| formula | space group | case | expt. | functional | remark | result |
|---|---|---|---|---|---|---|
| ordered W$_{0.5}$Mo$_{0.5}$N | Pmm2, No. 25 | -1.2% uniaxial strain along [001] | - | MACE-MPA-0 (machine-learned potential) | - | energy relative to the unstrained structure 2.335 meV/atom; longitudinal stress in uniaxial tension (+) or compression (−) -6.390 GPa |
| SnSiO4 | F-43m | on the lattice of TiSiO4 | - | PBE | - | ⟨ε$_{∞}$⟩ 2.150 |
| Sc2InAl3Mg3O12 | Cm | +0.5% biaxial strain in the (001) plane | - | PBEsol | - | calculated minimum direct band gap 3.614 eV |
| PbTi$_{3}$ | P6$_{3}$/mmc, No. 194 | - | - | SevenNet-0 (machine-learned potential) | - | V/N 19 Å³ per atom |
| MnLi$_{2}$F$_{6}$ | Cmmm, No. 65 | - | - | r²SCAN | - | net magnetic moment μ 0.3 Bohr magnetons per atom |
| ordered HfSn$_{0.5}$Si$_{0.5}$O$_{4}$ | I$\bar{4}$m2, No. 119 | - | - | PBE | - | electron effective mass 0.56 m₀ |
| FeSe | P6$_{3}$mc, No. 186 | - | - | rev-vdW-DF2 | - | net magnetic moment μ 0.6 Bohr magnetons per atom |
| CdI2 | - | sheet | - | PBE | - | calculated energy gap 2.5 eV |
| Al$_{5}$InP$_{6}$ | P3m1, No. 156 | - | - | r²SCAN | - | m$_{h}$* (harmonic average over directions) 0.403 m₀ |
| SnGeO4 | R-3m | - | - | PET-OMat-S (machine-learned potential) | - | V/N 25 Å³ per atom |
| cooperite (PtS) | - | +2% biaxial strain in the (001) plane | - | PW91 | - | lowest zone-center optical phonon frequency (negative if imaginary) 103.0 cm^-1 |
| PtMoS4 | - | sheet | - | PBE | - | heat of formation -0.2 eV atom⁻¹ |
| Ni$_{2}$PdRuGe$_{4}$ | Pm, No. 6 | +1% biaxial strain in the (001) plane | - | r²SCAN | - | V/N 15 Å³ per atom |
| ZrW2TiSi4 | Pm | - | - | r²SCAN | doubtful: it includes the strain energy of another functional's geometry | heat of formation -0.4 eV atom⁻¹ |
| Al$_{2}$NP | P3m1, No. 156 | - | - | HSEsol | - | calculated minimum direct band gap 0.255 eV |
| Mg$_{2}$NaBO$_{3}$F$_{2}$ | R32, No. 155 | at 5 GPa | - | PBEsol | - | calculated minimum direct band gap 4.569 eV |
| tetragonal BaTiO3 | P4mm | +2.4% biaxial strain in the (100) plane | unstrained BaTiO3 (P4mm): density 6 g/cm³ (300 K); unstrained BaTiO3 (tetragonal perovskite, P4mm): a = 3.992, c = 4.032 Å | PBEsol | - | unit-cell parameter c 4.141 Å; mass density 5.929 g/cm3; mean NN distance 2.078 Å; shortest Ba–X distance (X in the first shell) 2.774 Å; maximum first-shell Ba–neighbour separation r$_{max}$ 2.999 Å; lattice strain perpendicular to the (100) planes -1.566 % |
| Al$_{3}$Ga$_{2}$InN$_{6}$ | Cm, No. 8 | - | - | LDA | - | calculated minimum direct band gap 2.054 eV |
| TiFe$_{2}$BaO$_{6}$ | R3, No. 146 | +2% uniaxial strain along [0001], other dimensions held | - | r²SCAN | - | net magnetic moment μ 0.0 Bohr magnetons per atom |
| MoSeS | P$\bar{3}$m1, No. 164 | - | - | r²SCAN+D3(BJ) | - | V/N 19 Å³ per atom |
| Ba2SnPbO6 | P4/mmm | - | - | PBEsol | - | mass density 7.724 g/cm3; mean NN distance 2.254 Å; a 4.213 Å; unit-cell parameter c 8.436 Å; average nearest-neighbor distance at the 4-coordinate Sn site 2.073 Å |
| zinc-blende TaN | - | - | TaN (P6/mmm): volume 11.31 Å³/atom (diffraction) | LDA | doubtful | V/N 13 Å³ per atom |
| ZnAg$_{3}$ | Pm$\bar{3}$m, No. 221 | - | - | PET-OMat-S (machine-learned potential) | - | V/N 17 Å³ per atom |
| BePbF4 | Pnma | at 0.5 GPa | - | rev-vdW-DF2 | - | maximum first-shell Pb–neighbour separation r$_{max}$ 2.473 Å; ΔV/V -2.848 % |